Computed values

Ti3Sb (space group Cmcm) by DFT-LDA (remark: doubtful: it includes the strain energy of another functional's geometry) -> formation energy from the elements -0.4 eV atom⁻¹
tetragonal ErPS4 (space group #141) by GGA-PBEsol -> lattice constant a 8.739 angstrom, c 7.109 angstrom, density 3.994 g/cm³, average nearest-neighbor distance ⟨d_NN⟩ 2.162 angstrom, mean P–neighbor distance (4 nearest neighbors) 2.050 angstrom
GaSe, isolated sheet, bilayer, parallel stacking, Se above subsurface Se by r2SCAN+D3(BJ) -> ionisation energy 5.7 eV
chalcopyrite ZnGeAs2 by evGW@r2SCAN -> computed energy band gap 1.1 eV [measured: band gap = 1.15 eV (chalcopyrite, at Γ)]
tetragonal Dy2VAsO8 (space group #119), SL with (m, n) = (1, 1) by r2SCAN meta-GGA -> largest atomic spin magnetic moment 4.922 Bohr magnetons
tetragonal Ti2MoCo (space group #123) by HSEsol -> computed energy band gap 0.0 eV
orthorhombic LaScW2Fe2 (space group #53), SL with (m, n) = (2, 2) by SevenNet-0 (machine-learned potential) (remark: doubtful: it relaxed to a cell whose proportions differ from the given one's by over 8%) -> formation energy from the elements 0.0 eV atom⁻¹
tetragonal Zr4Ta2BiSb (space group #123), SL with (m, n) = (2, 2) by PET-MAD-S 1.6 (machine-learned potential) -> V/N 22 A^3/atom
orthorhombic PdAu2Se (space group #63) by GGA-PBEsol -> formation energy from the elements 0.0 eV atom⁻¹
trigonal YBiO3 (space group #156), SL with (m, n) = (1, 1) by r2SCAN meta-GGA -> directional harmonic mean hole mass ⟨1/m_h*⟩⁻¹ 0.655 m0, Hill shear modulus 42.23 GPa, Hill Young's modulus E_H 114.0 GPa, VRH Poisson's ratio 0.350, polycrystalline P-wave velocity 4.820 km s⁻¹, polycrystalline transverse sound velocity 2.314 km s⁻¹
BaCaZrPbO6 (space group Cm), 1 + 1 superlattice by SevenNet-l3i5 (machine-learned potential) -> formation energy from the elements -2.5 eV atom⁻¹
AlB2-type WB2 by AM05 -> DOS within ~0.4 eV of E_F 0.444 states/eV per atom
rhombohedral NaTaO3 (space group #161) by HSE06 hybrid DFT -> V/N 12 A^3/atom [measured: NaTaO3 (Pnma): volume = 11.74 Å³/atom (diffraction)]
Mg3ZnSeSTe2 (space group Pm), 2 + 2 superlattice by HSE06 hybrid DFT -> electron effective mass 0.22 m0
tetragonal MoWB2O8 (space group #81), SL with (m, n) = (1, 1) by r2SCAN meta-GGA -> V/N 15 A^3/atom
SrPt3B (space group P4mm) by HSE06 hybrid DFT -> computed energy band gap 0.0 eV
tetragonal Cd4CoCu3 (space group #123) by GGA-PBEsol -> highest Γ-point phonon frequency of the simulation cell 200.4 1/cm
tetragonal Ta4V2FeRu (space group #123), SL with (m, n) = (1, 1) by PET-OMat-S (machine-learned potential) -> formation energy from the elements -0.2 eV atom⁻¹
cubic V6RhGa (space group #200) by r2SCAN meta-GGA -> DOS within ~0.4 eV of E_F 1.013 states/eV per atom
tetragonal ScRh2NiC (space group #123) by OFR2 (remark: doubtful: it includes the strain energy of another functional's geometry) -> formation energy from the elements -0.4 eV atom⁻¹
rhombohedral Zr6Al2BC (space group #166), SL with (m, n) = (2, 2) by PET-OMat-S (machine-learned potential) -> formation energy from the elements -0.5 eV atom⁻¹
hexagonal NbNi3 (space group #194) by r2SCAN meta-GGA -> formation energy from the elements -0.3 eV atom⁻¹ [measured: NbNi3 (Pmmn): formation enthalpy = -130 kJ/mol, or -0.33 eV per atom (give or take 0.049, by calorimetry)]
orthorhombic Mo2FeCoIr4 (space group #47), SL with (m, n) = (1, 1) by MACE-MPA-0 (machine-learned potential) -> V/N 14 A^3/atom
orthorhombic Ba2Sr3Pd (space group #71) by MACE-MPA-0 (machine-learned potential) -> Hill shear modulus 7.61 GPa, Hill Young's modulus E_H 19.35 GPa, VRH Poisson's ratio 0.272, polycrystalline P-wave velocity 2.612 km s⁻¹, polycrystalline transverse sound velocity 1.462 km s⁻¹, Debye temperature from elastic constants 131.4 K
hexagonal CoPtNi (space group #187) by v2-sregTM -> magnetic moment 1.0 Bohr magnetons per atom
orthorhombic Cd2TaN3 (space group #36) by DFT-LDA -> directional harmonic mean hole mass ⟨1/m_h*⟩⁻¹ 1.343 m0
orthorhombic Pb2Sb2O4ICl (space group #38) by HSE06 hybrid DFT -> electron effective mass 0.46 m0
monoclinic SrAgBiS3 (space group #11) by HSE06 hybrid DFT -> V/N 25 A^3/atom
monoclinic OsRuN4 (space group #10), SL with (m, n) = (1, 1) by PET-OMat-S (machine-learned potential) -> V/N 9 A^3/atom
monoclinic AgAuP2O4 (space group #6), SL with (m, n) = (2, 2) by rev-vdW-DF2 -> formation energy from the elements -1.2 eV atom⁻¹
tetragonal Sc4Hf2TlIn (space group #123), SL with (m, n) = (2, 2) by HSE06 hybrid DFT -> formation energy from the elements -0.2 eV atom⁻¹
L12 Ni3Mn (space group #221) by DFT-LDA -> magnetic moment 1.0 Bohr magnetons per atom [measured: saturation moment per atom = 1.1 μB (Cu3Au type, 0 K, ordered)]